At the RPBE level, Na2Ga2GeS6 (Fdd2, no. 43) shows a cell volume per atom of 26.1 A^3/atom. As measured, Na2Ga2GeS6 (Fdd2) has a volume of 23.31 Å³/atom (293 K, diffraction).
At the LAK level, Rb2CuCl4 (Cmce) shows a theoretical E_g (direct) of 1.51 eV.